Computed values

r²SCAN+rVV10 gives BaIr2In3 (No. 191) a net spin moment of 0.00 μ_B/atom.
DFT (r2SCAN) predicts that AlTiTaO6 (No. 102) has a formation energy from the elements of -3.24 eV atom⁻¹.
DFT (r2SCAN) gives a V7W2Mo2(40-1) slab (No. 12) a surface energy per unit area of 2.98 J m⁻².
DFT (r2SCAN) gives C14 TaMn2 a formation energy from the elements of -0.10 eV atom⁻¹. Measurements on TaMn2 (P63/mmc) find a formation enthalpy of -43.51 kJ/mol (C14 Laves, MgZn2-type, high-temperature direct synthesis calorimetry).
DFT (r2SCAN) gives a Cd2Ge2As3P(11-1) slab (No. 5) a surface energy per unit area of 0.61 J m⁻².
DFT (r2SCAN) gives a Sc6Ni2Rh(100) slab (No. 71) (ISPIN = 1) a surface energy per unit area of 1.60 J m⁻².
the RPA on the volume (on r²SCAN's orbitals) predicts that Li2Sn(OH)6 (P21/c) has a volume in the random-phase approximation of 8.48 Å^3/atom.
PBEsol+DMFT at 600 K with a fixed double counting, paramagnetic gives Os3Rh (No. 187) a paramagnetic DMFT band gap of 0.0 eV, a DMFT mass renormalization of 1.07, a γ_DMFT per f.u. of 8.2 mJ/(mol K²), a DMFT local moment μ_loc (instantaneous) of 1.284 μB and a long-time μ_loc (DMFT) of 0.10 μB.
DFT (r2SCAN) gives a SrCd(CO3)2(10-14) slab (No. 148) a surface energy per unit area of 0.41 J m⁻².
an optimally tuned hybrid (PBE-based) predicts that TlLa3O6 (No. 36) has a tuned short-range Hartree–Fock exchange fraction of 23.7 % and a position variance ⟨r²⟩ − ⟨r⟩² of the tuning Wannier function of 1.62 Å².
DFT (r2SCAN) gives 1T-ZrSe2 (P-3m1) a formation energy from the elements of -1.58 eV atom⁻¹.
r²SCAN+rVV10 predicts that Li2C6H4O8S2·4H2O (P-1) has a formation energy from the elements of -1.01 eV atom⁻¹.
r²SCAN+rVV10 predicts that Ag2SeO4 (silver(I) selenate) (No. 70) has a bulk modulus of 72 GPa.
DFT (r2SCAN) predicts that Ti2VPt5 (No. 123) has a net spin moment of 0.00 μ_B/atom.
DFT (r2SCAN) predicts that a Ba4ZnSi3(001) slab (No. 38) has a surface energy per unit area of 0.27 J m⁻².
r²SCAN+rVV10 gives the (310) face of P2O3F4 (difluorophosphoric anhydride) (No. 54) a surface energy per unit area of 0.17 J m⁻².
r²SCAN+DMFT at 600 K with a fixed double counting predicts that BaNiGe (No. 62) (double counting: fixed, bands: r2scan, kelvin: 600) has a magnetic-ion character at the poorer band edge in DMFT, set to 0 if gapless or if a wide band determines the gap of 0.00 %.
DFT (r2SCAN) predicts that a Lu3Mn4Ge4(001) slab (No. 71) has a surface energy per unit area of 1.62 J m⁻².
DFT (r2SCAN) predicts that La3NiSn2 (No. 62) has a modulus of rigidity (G) of 26 GPa and an E of 66 GPa.
DFT (r2SCAN) gives Er3Co2Ge4 (No. 12) (remark: 4f moments left out) a net spin moment of 0.00 μ_B/atom.
AFQMC on cohesion (with the RPA's size correction) gives KGe2N3 (No. 36) an auxiliary-field QMC cohesive energy E_coh of 4.187 eV atom⁻¹ and a proportion of the cohesion energy arising from correlation effects of 52 %.
DFT (r2SCAN) predicts that Li4MnFe3(BO3)4 (No. 1) has a largest local moment of 4.05 μB, a μ_0M of 0.00 T and a FM stabilisation energy against the most favourable competing order of -5 meV per magnetic atom.
r²SCAN+rVV10 predicts that GaGe2Sb (No. 122) has a modulus of rigidity (G) of 40 GPa and an E of 98 GPa.
DFT (r2SCAN) gives BaIn2 (No. 74) a crystallographic density D_x of 6.23 g/cm³, an E_hull (compound itself excluded from the hull) of -74 meV/atom, an atomization energy per atom of 2.93 eV atom⁻¹ and a DOS(E_F) of 0.19 per eV per atom.
PBEsol+DMFT at 600 K predicts that Sr2BiRuO6 (No. 12) has a magnetic-ion character at the poorer band edge in DMFT, set to 0 if gapless or if a wide band determines the gap of 20 %.
the RPA on a second structure type (on r²SCAN's orbitals) predicts that NbCoSn (F-43m) has a RPA total energy of the ZrBeSi-type polymorph relative to this structure of 245 meV/atom and an unsigned energy difference vs. the ZrBeSi-type structure (RPA) of 245 meV/atom.
DFT (r2SCAN) gives ilmenite-type sodium metaniobate (No. 148) a calculated band-gap energy of 4.57 eV. When NaNbO3 (Pbcm) is measured, the band gap is 3.4 eV (approximate typical value).
DFT (r2SCAN) predicts that Sr2O(CN2) (No. 166) has a volume per atom of 16.9 Å^3/atom.
hybrid DFT (HSE06) predicts that Hf7SiO16 (No. 1) has a calculated band-gap energy of 6.08 eV.
DFT (r2SCAN) predicts that a beta-zinc pyrovanadate(010) slab (No. 12) has a surface energy per unit area of 0.66 J m⁻².
DFT (r2SCAN) gives Mg2Mn3O7 (P-1) a modulus of rigidity (G) of 60 GPa and an E of 158 GPa.
DFT (r2SCAN) predicts that BaSrO2 (No. 227) has a formation energy from the elements of -2.81 eV atom⁻¹.